Formula  Space group  System  measured  Functional  Remark  Result
PbTiO$_{2}$Te  Pmm2  -  -  DFT-PBEsol  -  density of states within about 0.2 eV of the Fermi level 0.111 states/eV per atom
Co$_{3}$Cu$_{2}$  P$\bar{3}$m1  +3.6% [0001] uniaxial strain, lateral dimensions fixed  -  DFT-PBEsol  -  mean distance to the nearest neighbour 2.457 Å; shortest distance from Co to its first shell of neighbours 2.441 Å; longest distance from Co to its first shell of neighbours 2.595 Å
Tl$_{2}$Ga$_{2}$SeTe$_{3}$  Cmcm  -  -  DFT-PBEsol  -  energy relative to the Fmm2 order -1.611 meV/atom
Hf3Si3N8  R3  -  -  GLLB-SC  -  calculated band gap 4.96 eV
Bi$_{2}$FeAlO$_{6}$  R3  -  -  MACE-MPA-0 (machine-learned potential)  without LO-TO splitting  top optical phonon 616 cm-1
In$_{2}$TeS  Fmmm  under biaxial strain of -2% in the (100) plane  -  DFT (r2SCAN)  -  longest distance from S to its first shell of neighbours 2.505 Å; strain normal to the (100) plane 0.870 %
aluminum hydride  R$\bar{3}$c  -2.25% biaxial (10$\bar{1}$0) strain at constant perpendicular cell length  -  DFT-PBEsol  without LO-TO splitting  top optical phonon 1962 cm-1
lutetium pyrosilicate  C2/m  -  volume 12.51 Å³/atom (293 K, diffraction)  SevenNet-l3i5 (machine-learned potential)  -  volume 12.7 Å³/atom
SrPbTi$_{2}$O$_{6}$  I4mm  uniaxial strain ε = +1.5% along [100]  -  PET-MAD-S 1.6+D3(BJ) (machine-learned potential)  -  energy relative to the unstrained cell 2.118 meV/atom; uniaxial stress, positive in tension 3.710 GPa
TaCo$_{2}$  Fd$\bar{3}$m  -  -  DFT (LDA)  doubtful  energy of formation -0.31 eV/atom
CdZnSSe  P3m1  -  -  r2SCAN+rVV10  -  hole mass (harmonic mean over directions) 0.384 m_e
brookite TiO2  Pbca  -  -  DFT-PBEsol  -  longest distance from O to its first shell of neighbours 2.059 Å
Ti2CrCN2  P3m1  on the lattice of Ti2HfCN2  -  DFT-PBE  -  resistivity times mean free path, ρλ (along c) 28.43 10⁻¹⁶ Ω m²
GeSb$_{2}$Se$_{2}$Te$_{2}$  R$\bar{3}$m  -  -  DFT-PBEsol  -  energy of formation -0.02 eV/atom
zirconium titanate  P2$_{1}$/m  P = 3 GPa  ZrTiO4 (orthorhombic, Pbcn) at ambient pressure: density 5.06 g/cm³  DFT (r2SCAN)  doubtful: the cell's symmetry or starting geometry may have kept it from a lower structure  lattice constant a 6.247 Å; lattice constant b 3.666 Å; lattice constant c 6.589 Å; density 5.176 g/cm³; mean distance to the nearest neighbour 1.907 Å; shortest distance from Ti to its first shell of neighbours 1.770 Å
MgCdHf$_{2}$O$_{6}$  R3  -  -  SevenNet-l3i5+D3(BJ) (machine-learned potential)  -  bulk modulus 145 GPa
Ru3RhCo2Al6  Cm  -3.6% biaxial strain in the (001) plane  -  DFT-PBE  -  calculated band gap 0.00 eV
MgZn$_{3}$O$_{4}$  Pmm2  under biaxial strain of -1% in the (001) plane  MgZn3O4 (alloy, P63mc): band gap 3.83 eV (film, optical absorption)  DFT-PBEsol  -  calculated band gap 1.12 eV
Nb2Mo3  C2/m  +2% uniaxial strain along [100]  -  DFT (r2SCAN)  -  calculated band gap 0.00 eV
cubic lanthanum aluminate  -  under biaxial strain of +1% in the (001) plane  unstrained LaAlO3 (Pm-3m): volume 11.11 Å³/atom (diffraction)  optB86b-vdW  -  volume 11.0 Å³/atom
PtNiSi$_{2}$  Pm  +3% [100]/[010] shear strain  -  DFT-PBEsol  -  density of states within about 0.4 eV of the Fermi level 0.289 states/eV per atom; energy relative to the unstrained cell 3.557 meV/atom; shear stress 2.805 GPa
titanium monosilicide  Cmmm  under biaxial strain of -4.5% in the (001) plane  -  DFT-PBEsol  -  volume 13.4 Å³/atom
BaCuCoAs$_{2}$  I$\bar{4}$m2  under biaxial strain of -3% in the (001) plane  -  DFT-PBE  -  strain normal to the (001) plane 4.470 %
SnSiGe$_{2}$  P$\bar{4}$m2  -  -  hybrid DFT (HSE06)  -  calculated smallest direct gap 0.498 eV
Gd$_{2}$GaAlO$_{6}$  C2/m  -  -  MACE-MPA-0 (machine-learned potential)  -  energy of formation -2.95 eV/atom
WSnS3Se  P3m1  +1% biaxial strain in the (0001) plane  -  PBE+D3(BJ)  -  strain normal to the (0001) plane -0.692 %
Mn$_{2}$Ni$_{3}$Zn  P4/mmm  -  -  DFT-PBEsol  doubtful  energy of formation -0.06 eV/atom
Cu$_{4}$CoNiSn$_{2}$  Amm2  +2.4% [001] uniaxial strain, lateral dimensions fixed  -  DFT-PBE  -  mean distance to the nearest neighbour 2.589 Å; shortest distance from Cu to its first shell of neighbours 2.529 Å; longest distance from Cu to its first shell of neighbours 2.951 Å
CdHgSeTe  I$\bar{4}$m2  -  -  MACE-MPA-0 (machine-learned potential)  -  bulk modulus 36 GPa
MoSnTe4  P2/m  -  -  rev-vdW-DF2  -  density 6.986 g/cm³; mean distance to the nearest neighbour 2.770 Å; lattice constant a 6.144 Å; lattice constant b 3.699 Å; lattice constant c 7.620 Å; β of the conventional cell 95.59 °
VRh2Sn  I4/mmm  +0.5% biaxial strain in the (001) plane  -  DFT-PBEsol  -  density of states within about 0.2 eV of the Fermi level 0.835 states/eV per atom; mean Fermi velocity 2.237 10⁵ m/s; spin polarisation near the Fermi level 69.05 %; largest spin moment on one atom 1.073 μB; energy relative to the unstrained cell 0.628 meV/atom; mean in-plane stress, positive in tension 1.403 GPa
CdHgSSe  P3m1  -3% biaxial (0001) strain at constant perpendicular cell length  -  Stillinger-Weber (force field)  without LO-TO splitting  top optical phonon 362 cm-1